Computed values

crystal	symmetry	case	method	remark	result	lab value
PdNiAuIn	Pmmm	-	AM05	-	volume 15 Å³/atom	-
half-Heusler LuNiSb	F-43m	at 4 GPa	PET-OMAD-S (machine-learned potential)	-	volume 19 Å³/atom	LuNiSb (F-43m) at ambient pressure: volume = 20.04 Å³/atom (diffraction)
Hf2NbSn	P4/mmm	-	rVV10	-	volume 21 Å³/atom	-
AlNiP	No. 139	-	PET-OMat-S (machine-learned potential)	-	elastic constant C44 14.69 GPa; Poisson's ratio (Hill average) 0.386	-
NaCuHgGeSSe3	P1	-	hybrid DFT (HSE06)	-	formation energy -0.5 eV/atom	-
Cs2Rb2BeAsP	No. 160	+1.5% biaxial strain in the (0001) plane	DD-r2SCANH	-	computed band gap 2.1 eV	-
Ca2CdO3	P-3m1	on the lattice of Ca2MgO3	GW (G0W0@r2SCAN)	-	computed smallest direct gap 5.054 eV	-
Y4GaAs5	Imm2	-	HISS+SOC	-	volume 31 Å³/atom	-
NbTaSi2C4	P3m1	-1.6% uniaxial strain along [11-20]	optB88-vdW	-	volume 12 Å³/atom	-
CuAl2-type Ta2Ni	No. 140	-	rMS-RPBEl	-	volume 15 Å³/atom	volume = 15.69 Å³/atom (diffraction)
PtS2	P63mc	-	r2SCAN+D3(BJ)	-	density 7.494 g/cm³; mean distance to the nearest neighbour 2.385 Å; lattice constant a 3.537 Å; lattice constant c 10.60 Å; mean distance from the Pt site to its 6 nearest neighbours 2.385 Å	PtS2 (hexagonal, P-3m1): density = 7.66 g/cm³ (powder)
NaRhS2	No. 166	-	DFT (PBEsol)	without LO-TO splitting	highest zone-center phonon frequency 347 cm-1	-
Cu2VTeS3	No. 8	-0.75% biaxial strain in the (001) plane	rVV10	-	volume 23 Å³/atom	-
SrHf2Pt2	No. 139	-	hybrid DFT (HSE06)	doubtful: it includes the strain energy of another functional's geometry	formation energy -0.9 eV/atom	-
ordered MoSi0.5Ge0.5	No. 47	-	hybrid DFT (HSE06)	without LO-TO splitting	highest zone-center phonon frequency 372 cm-1	-
hafnium trisulphide (HfS3)	No. 11	-	rVV10	-	volume 21 Å³/atom	-
ordered CdCl1.5Br0.5	No. 25	-	HSE06+D3(BJ)	-	lowest optical phonon at the zone centre (negative if imaginary) 39.49 cm⁻¹	-
In4Te3N	No. 221	-	TPSS	doubtful: it includes the strain energy of another functional's geometry	energy of mixing from InTe and InN in the Fm-3m structure 491.2 meV/atom	-
K2NaInI4	No. 10	+1.5% uniaxial strain along [010], other dimensions held	DFT (PBEsol)	-	static dielectric constant 9	-
KLiBeTe2	P3m1	-	vdW-DF3-opt2	-	elastic Debye temperature 222.8 K	-
TaNiRhZn	No. 119	-	DFT (r2SCAN)	-	density of states within about 0.2 eV of the Fermi level 0.494 states/eV per atom; mean Fermi velocity 1.709 10⁵ m/s; Drude plasma energy (along c) 1.273 eV; resistivity times mean free path, ρλ (along c) 129.5 10⁻¹⁶ Ω m²	-
Ca2Rh3Al	No. 166	-	PET-OMat-S (machine-learned potential)	-	lowest optical phonon at the zone centre (negative if imaginary) 86.24 cm⁻¹	-
Si7C	No. 38	-3% biaxial strain in the (010) plane, other dimensions held	Tersoff (force field)	-	energy relative to the unstrained cell 25.63 meV/atom; mean in-plane stress, positive in tension -8.446 GPa	-
YVIr2Al	I-4m2	-	DFT (r2SCAN)	-	density 10.28 g/cm³; mean distance to the nearest neighbour 2.616 Å; lattice constant a 4.043 Å; lattice constant c 10.89 Å; mean distance from the V site to its 8 nearest neighbours 2.673 Å	-